First-principles data

LiNbO3 (lithium metaniobate) in P4/mbm by LDA => calculated band gap 1.73 eV; vs measured: LiNbO3 (trigonal, R3c): band gap = 4.0 eV
CdZn3S4 in Pm, -0.8% biaxial strain in the (100) plane by r2SCAN => calculated band gap 2.34 eV; vs measured: Cd0.25Zn0.75S (alloy, P63mc): band gap = 3.2 eV (film, optical absorption)
Ti2Nb3VN6 in Cm, -3% biaxial strain in the (001) plane by HSE06 => calculated band gap 0.00 eV
TiSeTe in Pm, on the lattice of MoSeTe by optB88-vdW => calculated band gap 0.00 eV
InGaAl2SbAs3 in Pm, at 2 GPa by r2SCAN => calculated band gap 0.22 eV
rutile tin(IV) oxide in P42/mnm, +2% biaxial strain in the (001) plane, other dimensions held by GW (G0W0 from PBE) => calculated band gap 1.35 eV; vs measured: unstrained SnO2 (rutile, P42/mnm): band gap = 3.8 eV (powder, UV-vis-NIR diffuse reflectance)
ZrTiO4 (zirconium titanate) in Pmn21, +1% biaxial strain in the (001) plane by LDA => calculated band gap 3.20 eV; vs measured: unstrained ZrTiO4 (alloy, Pbcn): band gap = 3.65 eV (diffuse reflectance at room temperature)
cubic barium zirconium oxide in Pm-3m, at 8 GPa, started as R3m by HSE06@PBE => calculated band gap 5.13 eV; vs measured: BaZrO3 (perovskite, Pm-3m) at ambient pressure: band gap = 5.0 eV (powder, optical spectroscopy)